We ran DFT-r2SCAN on interstitial H in ErAl2 (P6/mmm) (remark: 4f moments left out) and found that its interstitial hydrogen binding energy is 0.04 eV, its ΔV_rel(H_i) is 0.3 Å³ and its change in total magnetic moment of the cell on adding one H atom is 0.00 μB.
When YAgS2 (Pnma) is calculated with DFT-HSE06, the theoretical Eg (direct) is 3.18 eV.
We ran HSE06+D3 on SnS2Br2 (P21/c) and found that its ΔEf is -0.5 eV per atom.
We ran DFT-r2SCAN on Rh₅AuBe₄ (P4/mmm) and found that its V/N is 12 Å³ per atom.
When lithium metagallate (I4₁/amd) is calculated with DFT-r2SCAN, the theoretical energy gap is 4.2 eV. When LiGaO2 (orthorhombic, Pna21) is measured, the band gap is 5.6 eV.
We ran DFT-HSE06 on Pb₇PtI₁₆ (P-1) and found that its theoretical Eg (direct) is 2.28 eV.
We ran r2SCAN+U ΔSCF, scaled to measurement on chalcopyrite CaGeN₂ and found that its estimated position of the lowest-energy 4f–5d absorption of divalent europium is 2.38 eV.
We ran DFT-r2SCAN on the (01-15) surface plane of lanthanum zinc titanate (R-3) and found that its surface energy σ is 1.2 J m-2.
When NaAuF₆ (R-3) is calculated with DFT-r2SCAN, the V/N is 14 Å³ per atom.
We ran our DFT code (LDA) on tin in the (001) face of silicon at +3 percent strain with the chlorine chemical potential set to Δμ = −0.1 eV and found that its specific surface energy is 0.421 J m-2, its chemical potential Δμ at clearing is -1.04 eV, its chemical-potential margin to the nearest phase boundary is 0.93 eV and its E_segr is -0.112 eV.
When antifluorite diiridium phosphide is calculated with DFT-r2SCAN, the total magnetic moment per atom is 0.0 Bohr magnetons per atom.
We ran r2SCAN+rVV10 on Ba₂ZnCl₆ (Pc) and found that its ΔEf is -2.5 eV per atom.
We ran DFT-r2SCAN on ThRu₃B₂ (P6/mmm) and found that its V/N is 14 Å³ per atom. As measured, ThRu3B2 (P6/mmm) has a volume of 13.54 Å³/atom (diffraction).
We ran DFT-r2SCAN on K₂ThO₃ (C2/m) and found that its mass density is 5.34 g/cm^3, its decomposition energy ΔEd (compound minus competing phases) is -85 meV per atom and its cohesive energy per atom is 5.50 eV per atom. Measurements on K2ThO3 (monoclinic, Li2TiO3 type, C2/c) find a density of 5.4 g/cm³ (experimental density).
We ran DFT-PBEsol on praseodymium orthogallate (R-3c) and found that its ΔEf is -2.7 eV per atom.
When YP₂ (P2₁/c) is calculated with r2SCAN+rVV10, the mass density is 4.25 g/cm^3, the decomposition energy ΔEd (compound minus competing phases) is 41 meV per atom, the cohesive energy per atom is 5.04 eV per atom and the DOS at the Fermi level is 0.03 per eV per atom.
We ran DFT-r2SCAN on MgIrSb (F-43m) and found that its total magnetic moment per atom is 0.0 Bohr magnetons per atom.
We ran vdW-DF-cx on YCBr (C2/m) and found that its V/N is 21 Å³ per atom.
We ran Quantum ESPRESSO (ultrasoft) on the Pt/Co₃/Cu₁ stack under −2% strain and found that its surface work function is 4.68 eV.
When thallous tungstate (P-3m1) is calculated with DFT-HSE06, the theoretical energy gap is 4.0 eV.
We ran r2SCAN+rVV10 on the (0001) surface of SrBe3O4 (P-62c) and found that its surface energy σ is 1.1 J m-2.
When the +1% strained F-Si(CH₂)-O-Si-CH₃ dimer is calculated with VASP (PBE, half hole), the O 1s chemical shift is -0.87 eV, the Si 2p core-level shift of the left atom is 1.86 eV and the Si 2p XPS shift of the right-hand atom is 1.20 eV.
When SnSe grown at 700 °C (anion share 1) with Li at a doping level of 10^17.5 cm⁻³ is calculated with VASP (PBEsol with hybrid band edges) (remark: in holes, at the solubility limit), the doping limit in cm⁻³ (log10) is 20.24.
We ran the Hubbard-I limit (on PBEsol, with multiplets scaled as the lanthanides' are) on UIrGa (P-62m) and found that its f-ion oxidation state (Hubbard-I) is 4 and its energy cost of promoting an electron from the occupied bands into the f states within Hubbard-I is 0.5 eV.
When InAlO3 (C2/m) is calculated with DFT-r2SCAN, the mass density is 5.35 g/cm^3, the decomposition energy ΔEd (compound minus competing phases) is 36 meV per atom and the cohesive energy per atom is 5.45 eV per atom.
When LaLuSe₃ (Cmcm) is calculated with the study of doping limits (r2SCAN, against HSE06's band edges), the p-type doping limit above the VBM is -0.70 eV, the n-type Fermi-level pinning position below the conduction band edge is -1.37 eV and the max(n-type doping limit below CBM, p-type doping limit above VBM) is -0.70 eV.
When Na2ZrP2 (P-3m1) is calculated with DFT-r2SCAN, the ΔEf is -0.8 eV per atom.
We ran HSE06+D3 on MnBrCl (P3m1) and found that its theoretical Eg (direct) is 4.78 eV and its mass density is 3.94 g/cm^3.
When the Mo Σ5(310) grain boundary co-doped with B and N is calculated with our DFT code (PBE), the γGB is -1.10 J m-2, the Rice–Wang embrittling potency is -0.069 eV per solute and the grain boundary expansion is 0.545 Å.
We ran DFT-r2SCAN on TiV₂Ru₅Ge₂ (R-3m) and found that its mass density is 9.83 g/cm^3, its cohesive energy per atom is 5.86 eV per atom and its DOS at the Fermi level is 0.471 per eV per atom.
We ran HSE06 defect energies in mass-action equilibrium on GaSe, doped with 10^18.35 cm⁻³ P, grown at 900 °C with anion share 1 and found that its log10 of the hole concentration in cm⁻³ is 15.92 and its log10(compensating charge concentration [cm^-3]) is 15.67.
When CaNiF₆ (R-3) is calculated with DFT-r2SCAN, the hole self-trapping energy is 0.84 eV and the self-trapped hole level depth is 1.77 eV.